r²SCAN gives InTi2C MAX phase a cohesive energy of 5.63 eV/atom.

MS2 gives BiKSe2 in #166 a formation energy from the elements of -0.8 eV/atom.

LDA gives Pb3(B3O7)(NO3) in Pnma a unit-cell parameter a of 10.141 angstrom, a lattice constant b of 7.946 angstrom and a unit-cell parameter c of 10.793 angstrom. Experiment gives it a = 10.348, b = 7.891, c = 11.212 Å (293 K, diffraction, on the paper's own axes).

PBE0 predicts that B2 rhodium aluminide in #221 has a formation energy from the elements of -1.4 eV/atom. Experiment gives it a formation enthalpy of -212.7 kJ/mol (powder, direct synthesis calorimetry).